- LiAgCl2 (R3m), (11-20) surface, 8.0 Å film: DFT (LDA) ionization potential 6.77 eV
- hexagonal rubidium arsenide, (0001) face, 5.4 Å film: DFT-PBE ionization potential 2.02 eV
- GeBi2Te4 (R-3m), sheet, 2 layers: DFT (LDA) ionization potential 4.91 eV
- ZnMg2Cl6, freestanding sheet: DFT-PBE ionization potential 7.97 eV
- zincblende magnesium telluride, (110) face, 9.2 Å film: DFT-r2SCAN ionization potential 6.14 eV
- indium(III) bromide (C2/m), freestanding sheet, 1 layer: LAK ionization potential 7.73 eV
- ordered InAs0.4Sb0.6 (I-4m2), (100) face, 4.6 Å film: DFT (LDA) ionization potential 4.98 eV
- ZnPbO2 (P2_1/m), (010) face, 9.2 Å film: HSE06+D3(BJ) (remark: doubtful: the cells may differ in a second way, such as a distortion that only some of them made, so their differences needn't come from the stated change) ionization potential 6.00 eV
- beta-TaNO, (010) face, 10.1 Å film: HSE06@PBE ionization potential 4.01 eV
- InAlSb2 (R3m), (11-20) surface, 11.2 Å film: DFT-PBE ionization potential 4.54 eV
- Cd3MgS2Te2 (R3m), (11-20) face, 6.5 Å film: DFT-r2SCAN ionization potential 5.79 eV
- boron nitride (P-6m2), freestanding sheet, 4 layers: DFT-HSE06 (remark: doubtful) ionization potential 6.58 eV
- t-zirconia, (100) face, 10.8 Å film: DFT-PBE (remark: doubtful: the cells may differ in a second way, such as a distortion that only some of them made, so their differences needn't come from the stated change) ionization potential 5.97 eV
- 3C-SiC (F-43m), (110) surface, 13.9 Å film, hydrogen-capped: HSE06@PBE ionization potential 5.66 eV
- Ga2AlInP4 (Cm), (010) face, 5.9 Å film: HSE06@PBE ionization potential 6.07 eV
- wurtzite gallium phosphide, (10-10) face, 10.1 Å film: PBE+D3(BJ)+SOC ionization potential 5.29 eV; vs experiment: GaP (F-43m): ionisation energy 5.86 eV
- SnSiO4 (Cmmm), (010) surface, 12.9 Å film: WC ionization potential 7.30 eV
- Ge2N2O (Imm2), (110) face, 11.8 Å film: PBEsol+D3 ionization potential 6.77 eV
- YCuOS (R3m), (11-20) face, 5.7 Å film: HSEsol ionization potential 4.59 eV
- diamond-cubic Ge (Fd-3m), (111) surface, 13.3 Å film, hydrogen-capped: DFT (LDA) ionization potential 3.94 eV
- hexagonal InGaO3 (P63/mmc), (10-10) surface, 8.6 Å film: DFT-PBEsol ionization potential 6.19 eV
- Cd3Se2S (Imm2), (100) face, 8.6 Å film: DFT-r2SCAN ionization potential 6.11 eV
- AlN (Fm-3m), (001) surface, 10.1 Å film: HSE06+D3(BJ) ionization potential 5.41 eV; vs experiment: AlN (P63mc): ionisation energy 9.5 eV (air-exposed epitaxial film, unchanged after sputter and anneal, synchrotron ARUPS)
- cesium lead bromide (I4/mcm), (100) face, 15.9 Å film: DFT-PBE ionization potential 5.42 eV; vs experiment: CsPbBr3 (orthorhombic perovskite, Pnma): ionisation energy 6.53 eV (film, UPS with fitted band onset)